DFT results

* BaAl2HfO6 (R32): DFT-PBE lattice constant a 5.397 Å, lattice constant c 13.30 Å, density 6.915 g/cm³, mean distance to the nearest neighbour 2.015 Å
* trigonal CuBiSbCl (P3m1), at 2 GPa: DFT (LDA) calculated band gap 0.4 eV
* tetragonal ordered Hf₀.₇₅Zr₀.₂₅O₂ (P4̄m2), -3% biaxial strain in the (001) plane: HSE06@PBE calculated smallest direct gap 6.395 eV
* Cu2ScAlO4 (C2/m): PBE+U (remark: doubtful) hole mass (harmonic mean over directions) 3.958 m_e
* Ge2SbScTe5 (P3m1), on the lattice of Ge2SbGaTe5: HSEsol (remark: doubtful: the step to a band edge, which was taken from another method's bands, may not hold here) calculated smallest direct gap 0.507 eV
* cubic Ba₂HfRuO₆ (barium hafnium ruthenium oxide) (Fm3̄m), +1.5% uniaxial strain along [001]: MACE-MPA-0 (machine-learned potential) energy relative to the unstrained cell 2.188 meV/atom, uniaxial stress, positive in tension 3.260 GPa
* monoclinic InScAl₂O₆ (indium scandium aluminum oxide) (P2₁/c), +1% biaxial strain in the (001) plane: PET-MAD-S 1.6 (machine-learned potential) volume 11 Å³ per atom
* trigonal Al₂NP (P3m1): r2SCAN+D3(BJ) volume 15 Å³ per atom
* monoclinic Bi₂In₄SeTe₈ (Cm): r2SCAN+D3(BJ) (remark: doubtful: the gap is so narrow that the bands may be inverted) hole mass (harmonic mean over directions) 0.694 m_e
* orthorhombic InGa₃As₂Sb₂ (Amm2), +1.5% biaxial strain in the (010) plane: PET-OMat-S (machine-learned potential) volume 29 Å³ per atom
* ZnO (P4/nmm): rev-vdW-DF2 volume 14 Å³ per atom [experiment: ZnO (P63mc): volume 11.90 Å³/atom (293 K, diffraction)]
* orthorhombic BaSrZrRuO₆ (Pmmm): DFT-PBEsol volume 13 Å³ per atom
* Cs4MnPd3F12 (R-3m): PBE+U net magnetic moment 0.1 μB per atom
* orthorhombic InGaTeSe (Ima2), +2% uniaxial strain along [100]: DFT-r2SCAN lattice constant a 6.651 Å, lattice constant b 8.356 Å, lattice constant c 8.319 Å, density 5.619 g/cm³, mean distance to the nearest neighbour 2.717 Å, shortest distance from In to its first shell of neighbours 3.326 Å
* Ge3Si7 (R3m): r2SCAN+rVV10 (remark: doubtful: it includes the strain energy of another functional's geometry) formation energy 0.0 eV per atom
* Mn2SiO4 (Fd-3m): DFT-PBEsol (remark: not the ground state) formation energy -1.9 eV per atom [experiment: Mn2SiO4 (olivine, Pnma): formation enthalpy -1728.1 kJ/mol (298.15 K)]
* tetragonal La₂ScAlO₆ (lanthanum scandium aluminum oxide) (I4/m), -0.8% biaxial strain in the (001) plane: MACE-MPA-0 (machine-learned potential) energy relative to the unstrained cell 1.504 meV/atom, mean in-plane stress, positive in tension -2.500 GPa
* natrite (Na₂CO₃), +1.5% biaxial strain in the (001) plane, other dimensions held: DFT-PBEsol energy relative to the unstrained cell 2.249 meV/atom, mean in-plane stress, positive in tension 2.013 GPa
* SrSi2 (P4132), -1.5% biaxial strain in the (111) plane: PET-OMat-S (machine-learned potential) volume 23 Å³ per atom [experiment: unstrained SrSi2 (P4132): volume 23.26 Å³/atom (diffraction)]
* orthorhombic BAlNSb (Pmm2): DFT (LDA) volume 14 Å³ per atom
* Ga4ScAlN6 (Cm), -3.6% uniaxial strain along [001], other dimensions held: DFT-PBE hole mass (harmonic mean over directions) 0.865 m_e, energy relative to the unstrained cell 13.71 meV/atom, uniaxial stress, positive in tension -10.28 GPa
* GeBiSbTe₄, 2D sheet, +2% biaxial strain in its plane: PET-OMAD-S (machine-learned potential) (remark: without LO-TO splitting) highest zone-center phonon frequency 168 cm⁻¹
* hexagonal CaHgSnSe₃ (calcium mercury tin selenide) (P6̄): TASK mean electron effective mass 1.28 electron masses
* W2Ta2Se7Te (P3m1): DFT-PBE density of states within about 0.4 eV of the Fermi level 0.388 states/eV per atom
* orthorhombic Na₂CaVF₇ (sodium calcium vanadium fluoride) (Imma): PBE+U volume 15 Å³ per atom
* monoclinic La₃ScO₆ (lanthanum scandium oxide) (Cm): MACE-MPA-0 (machine-learned potential) formation energy -3.6 eV per atom
* InGaTe₃ (indium gallium telluride), 2D sheet: DFT (LDA) (remark: doubtful: the gap is so narrow that the bands may be crossed or inverted) calculated band gap 0.1 eV
* cubic Laves phase HfZn₂: DFT-PBEsol (remark: without LO-TO splitting) highest zone-center phonon frequency 288 cm⁻¹
* rhombohedral ordered Ge₀.₂₅Si₀.₇₅ (R3m), +2.4% biaxial strain in the (0001) plane, other dimensions held: GW (G0W0 from PBE) calculated smallest direct gap 1.222 eV
* trigonal InGa₅As₃Sb₃ (P3m1): PET-OMat-S+D3(BJ) (machine-learned potential) lowest optical phonon at the zone centre (negative if imaginary) 28.00 cm⁻¹
* HfTiTaN3 (P-3m1), P-3m1 order with 0% unlike pairs: DFT (LDA) formation energy -1.8 eV per atom
* monoclinic HfO₂ (P2₁/c): DFT-PBEsol bulk modulus 196 GPa [experiment: bulk modulus 195 GPa (X-ray diffraction under pressure)]